HSE06 gives Sr6Lu17AgO32 (No. 6) a computed least direct gap of 4.71 eV and a density of 8.82 g/cm³.
PBE predicts that ScZrF6 (No. 225) has a bulk modulus of 85 GPa.
r2SCAN gives RbCuCl2F (C2/c) a largest atomic moment of 0.68 μB, a magnetisation of 0.00 T and a lead of parallel spins over the best other order of -1 meV per magnetic atom.
r2SCAN+rVV10 predicts that ordered ZnSe0.5S0.5 (No. 115) has a volume of 20.9 Å³/atom.
r2SCAN gives MgAgAl (No. 63) a net magnetic moment of 0.00 μB/atom.
r2SCAN predicts that BaCrO2 (P4/mmm) has a computed least direct gap of 0.73 eV.
PBE predicts that Tl4SnSe3 (I4/mcm) has a computed band gap of 0.00 eV.
DD-r2SCANH with spin-orbit coupling gives LaLuAl2O6 (No. 146) a computed band gap of 7.83 eV.
r2SCAN gives ZnCr2TeSe3 (No. 166) (metal: Zn) a reduction limit against Zn of 0.23 V, a capacity for Zn of the first step of reduction of 35 mAh/g, an oxidation limit against Zn of 0.58 V and a capacity for Zn of the first step of oxidation of 35 mAh/g.
r2SCAN predicts that KNa2BO3 (No. 59) has a density of 2.56 g/cm³, an energy above competing phases of 42 meV/atom and a cohesive energy of 4.64 eV/atom.
vdW-DF-cx predicts that AsTe (No. 11) has a density of 6.36 g/cm³, an energy above competing phases of 34 meV/atom and a states at Fermi level of 0.33 per eV per atom.
PBEsol gives Eu3PI3 (P21/m) an energy to lift an f electron into the empty bands, in the Hubbard-I limit of 1.6 eV.
PBE predicts that LiBO2 (No. 122) has a density of 2.82 g/cm³, an energy above competing phases of 9 meV/atom and a cohesive energy of 5.90 eV/atom. When LiBO2 (P21/c) is measured, the density is 2.18 g/cm³.
r2SCAN+rVV10 gives PdBr2 (R-3m) a net magnetic moment of 0.00 μB/atom.
PBE0 gives ZnP2O6 (No. 15) a computed least direct gap of 7.61 eV, a density of 3.42 g/cm³ and an energy above competing phases of 10 meV/atom. Measurements on ZnP2O6 (amorphous) find a density of 2.88 g/cm³ (melt-quenched glass).
r2SCAN+U predicts that YVO3 (Pnma) has a volume of 11.3 Å³/atom. As measured, it has a volume of 11.14 Å³/atom (diffraction).